In the lab, Ba2BiTaO6 (R-3) shows a band gap of 3.2 eV (film, 40 nm, optical absorption). When rhombohedral double perovskite Ba2BiTaO6 is calculated with HSE06@PBE, the calculated direct band gap is 3.808 eV.

When MgO (rock salt, Fm-3m) is measured, the density is 3.579 g/cm³ (293 K, bulk density). We ran DFT (LDA) on SOD-MgO and found that its mass per unit volume is 2.375 g/cc, its mean nearest-neighbour (NN) spacing is 1.955 Å, its a-axis lattice constant is 5.530 Å and its shortest distance between magnesium and a neighbouring atom is 1.955 Å.

When tetragonal HfZrO4 (P4/mmm) is calculated with DFT-PBE, the a-axis lattice constant is 3.603 Å, the c-axis lattice parameter is 5.096 Å, the mass per unit volume is 8.377 g/cc and the mean nearest-neighbour (NN) spacing is 2.203 Å.

Experiment gives ZrO2 (Pca21) a volume of 11.28 Å³/atom (diffraction). When ZrO2 (Pca21) is calculated with SevenNet-l3i5 (machine-learned potential), the volume per atom is 12 Å^3/atom.

Measurements on WN (phase not stated) find a Young's modulus of 390 GPa (single crystal). We ran DFT-PBEsol on hexagonal WN (P6_3mc) and found that its electronic density of states near the Fermi level (within about 0.2 eV) is 0.681 states/eV per atom, its average band velocity magnitude at E_F is 3.975 10⁵ m/s, its isotropic shear modulus μ (Hill approximation) is 75.03 GPa, its Young's modulus (Voigt–Reuss–Hill average) is 208.8 GPa, its elastic stiffness constant C11 is 378.2 GPa and its elastic stiffness constant C12 is 255.8 GPa.

When KNbSe2 (P63/mmc) (-2% biaxial strain in the (0001) plane) is calculated with DFT-PBE, the ε_⊥ (normal to the (0001) plane) is 0.949 %.

We ran DFT-PBEsol on orthorhombic In3AlN3Sb (Pmm2) and found that its E_form is 0.0 eV/atom.

When rhombohedral Bi2TeSe (R-3m) is calculated with DFT-PBEsol, the E_form is -0.1 eV/atom.

We ran r2SCAN+D3(BJ) on orthorhombic TiOCl (Pmmn) (+1.5% biaxial strain parallel to (001)) and found that its electronic density of states near the Fermi level (within about 0.2 eV) is 0.540 states/eV per atom, its E_strain is 5.096 meV per atom and its mean in-plane stress σ_∥ (positive = tensile) is 3.291 GPa.

As measured, Al0.25Ga0.75N (alloy) has an optical gap of 4.2 eV (film, nanostructure, 10 K, approximate absorption edge, waveguide layer in GaN quantum dot heterostructure, photoluminescence excitation). When Ga3AlN4 (P3m1) (-2.4% biaxial strain in the (10-10) plane) is calculated with DFT-r2SCAN, the calculated band-gap energy is 2.9 eV.

When Li7VAs4 (C2/c) (+2.4% shear strain between [100] and [010]) is calculated with DFT-PBEsol, the mean nearest-neighbour (NN) spacing is 2.482 Å, the minimum first-shell coordination distance d_min of Li is 2.522 Å and the maximum first-shell bond length around lithium is 3.092 Å.

We ran DFT-r2SCAN on hexagonal CaZn2 (P6/mmm) (+2% (0001) biaxial strain, out-of-plane dimension fixed) (remark: doubtful) and found that its E_strain is 6.123 meV per atom.